Calculated properties

Ni$_{5}$Cu$_{3}$In$_{4}$ in P3m1, under 4 GPa / r2SCAN meta-GGA / unit cell dimension a 4.225 angstrom / cell parameter along the c axis 10.52 angstrom / ρ$_{calc}$ 9.630 g/cc / average nearest-neighbour interatomic distance 2.556 angstrom / minimum first-shell distance around Cu 2.503 angstrom / maximum distance from Cu to its first-shell neighbors 3.040 angstrom
hemusite (Cu$_{6}$SnMoS$_{8}$) / HSE06 hybrid DFT / unit cell dimension a 10.88 angstrom / ρ$_{calc}$ 4.398 g/cc / average nearest-neighbour interatomic distance 2.302 angstrom / minimum first-shell distance around Cu 2.325 angstrom / maximum distance from Cu to its first-shell neighbors 2.326 angstrom [lab value: Cu6SnMoS8 (hemusite): density 4.469 g/cm³ (calculated from X-ray cell)]
Hf$_{2}$Zr$_{2}$Se$_{7}$Te in Cm, under 1.5 GPa / r2SCAN+D3(BJ) / unit cell dimension a 25.35 angstrom / lattice constant b 3.759 angstrom / cell parameter along the c axis 6.519 angstrom / ρ$_{calc}$ 6.748 g/cc / average nearest-neighbour interatomic distance 2.676 angstrom / minimum first-shell distance around Zr 2.658 angstrom
C14H4S12 in P-1, +3% uniaxial strain along [010] / HSE06+D3 (remark: doubtful: the cells may differ in a second way, such as a distortion that only some of them made, so their differences needn't come from the stated change) / unit cell dimension a 6.289 angstrom / cell parameter along the c axis 12.28 angstrom / ρ$_{calc}$ 1.875 g/cc / average strain perpendicular to the loading direction -0.679 %
Fe$_{7}$Ni in P2/m / DFT (PBEsol) / unit cell dimension a 2.416 angstrom / lattice constant b 7.930 angstrom / cell parameter along the c axis 4.637 angstrom / ρ$_{calc}$ 8.535 g/cc / average nearest-neighbour interatomic distance 2.416 angstrom / conventional-cell β 99.99 °
2H-YCuO$_{2}$ / HSE06 hybrid DFT / unit cell dimension a 3.522 angstrom / cell parameter along the c axis 11.41 angstrom / ρ$_{calc}$ 4.999 g/cc / average nearest-neighbour interatomic distance 1.938 angstrom / minimum first-shell distance around Cu 1.825 angstrom / maximum distance from Cu to its first-shell neighbors 1.825 angstrom [lab value: a = 3.522, c = 11.42 Å (powder)]
TaP in I4$_{1}$md, +1.6% [110] uniaxial strain / r2SCAN meta-GGA / unit cell dimension a 3.348 angstrom / cell parameter along the c axis 11.33 angstrom / ρ$_{calc}$ 11.08 g/cc / average nearest-neighbour interatomic distance 2.528 angstrom / minimum first-shell distance around P 2.528 angstrom / maximum distance from P to its first-shell neighbors 2.564 angstrom [lab value: unstrained TaP (NbAs type, I41md): a = 3.319, c = 11.341 Å; unstrained TaP (tetragonal, I41md): density 11.15 g/cm³ (theoretical density)]
CSe$_{2}$ in Pa-3, under 1 GPa / r2SCAN+rVV10 / unit cell dimension a 6.849 angstrom / ρ$_{calc}$ 3.514 g/cc / average nearest-neighbour interatomic distance 1.691 angstrom / minimum first-shell distance around C 1.691 angstrom / maximum distance from C to its first-shell neighbors 1.691 angstrom / volume change -8.810 %